{"formula": "YbOBr", "sg": "P4/nmm", "xc": "PBE", "formation energy [eV per atom]": -2.38}
{"formula": "CsCuHfS3", "sg": "Cmcm", "xc": "r2SCAN+rVV10", "formation energy [eV per atom]": -1.51}
{"formula": "CaEuNH", "sg": "R3̄m", "xc": "BEEF-vdW", "formation energy [eV per atom]": -0.78}
{"formula": "Tl₂CdSiSe₄", "sg": "I4̄2m", "xc": "HSEsol", "cell volume per atom [Å³ per atom]": 26.2}
{"formula": "Ba4Ta2O9", "sg": "P-3m1", "experimental value": "Ba4Ta2O9 (P63/m): volume 17.83 Å³/atom (diffraction)", "xc": "r2SCAN", "cell volume per atom [Å³ per atom]": 16.8}
{"formula": "PbTc₂O₆", "sg": "P4/mmm", "xc": "r2SCAN", "formation energy [eV per atom]": -1.49}
{"formula": "KIn₃Br₄", "sg": "Pm3̄m", "xc": "r2SCAN+rVV10", "formation energy [eV per atom]": -1.00}
{"formula": "V₂Mn₂AlC₃", "sg": "P6₃/mmc", "case": "double counting: fixed, kelvin: 600", "xc": "PBEsol+DMFT at 600 K with a fixed double counting", "magnetic-ion contribution to the states at the poorer edge of the DMFT gap (0 if there is no gap or a wide band sets it) [%]": 0.0}
{"formula": "NO", "sg": "P2₁/m", "xc": "HSE06", "calculated E_g^dir [eV]": 1.43}
{"formula": "Se₁₁Br₂", "sg": "C2", "xc": "r2SCAN+rVV10", "lattice energy U_L [kJ/mol]": 242.2}
{"formula": "ZnNi2Co2O5", "sg": "Immm", "xc": "r2SCAN+U", "calculated VBM–CBM gap [eV]": 2.49}
{"formula": "KNaMgTe₂", "sg": "Ima2", "xc": "PBE", "shear elastic modulus [GPa]": 5, "Young modulus [GPa]": 13}
{"formula": "SrMnHf2O6", "sg": "R3", "xc": "r2SCAN+U", "formation energy [eV per atom]": -3.38}
{"formula": "Co₂P₃O₁₀", "sg": "P2₁/m", "xc": "r2SCANh", "highest magnetic moment on any atom [μ_B]": 2.87, "magnetization [T]": 0.00, "magnetic energy difference ΔE = E_other − E_FM (lowest-energy other order) [meV per magnetic atom]": -10}
{"formula": "H₂SiO", "sg": "P2₁/m", "xc": "r2SCAN+D4", "formation energy [eV per atom]": -1.07}
{"formula": "YCoAl4", "sg": "Pmma", "case": "pH: 7", "xc": "a Pourbaix diagram (r2SCAN, with tabulated energies of ions and oxides)", "thermodynamic driving force for aqueous decomposition at pH 7 and a potential of 1.23 V [eV per atom]": 7.10, "proportion of atoms other than O and H forming aqueous or gaseous species at 1.23 V and pH 7 [%]": 17, "volume of oxygen-bearing solid decomposition products relative to the original volume at 1.23 V and pH 7": 2.2}